alpha′H-Ca2SiO4: calculated and measured properties

Density. Calculations give 3.24 g/cm³ with r²SCAN0 and 3.15 g/cm³ with r²SCAN. Measurements give 3.127 g/cm³ (α'H, high-temperature polymorph), 2.97 g/cm³ (γ (olivine structure), 293 K) and 2.96 g/cm³ (γ, powder, X-ray diffraction).

Volume. Calculations give 12.6 Å³/atom with r²SCAN0 and 12.73 Å³/atom with r²SCAN. In the lab it is 13.72 Å³/atom (diffraction), 13.81 Å³/atom (diffraction), 13.72 Å³/atom (diffraction) and 14.02 Å³/atom (diffraction).

Formation energy. Calculations give -3.33 eV/atom with r²SCAN0 and -3.293 eV/atom with r²SCAN. Measurements give -553.6 kcal/mol, or -3.429 eV/atom (formation enthalpy, γ, 298 K), -539 kcal/mol, or -3.339 eV/atom (formation enthalpy, γ, single crystal, 298 K), -554 kcal/mol, or -3.432 eV/atom (formation enthalpy, γ, 298 K) and -2253 kJ/mol, or -3.336 eV/atom (formation enthalpy, γ, 298.15 K).